Calculated properties

As measured, GeS0.5Se0.5 (alloy, Pnma) has an ionisation energy of 5.6 eV (XPS). According to HSE06@PBE, an atomically thin sheet of ordered GeS0.5Se0.5 (Pmc2_1, orthorhombic) (2 layers thick) (remark: doubtful) has an ionization energy of 4.9 eV.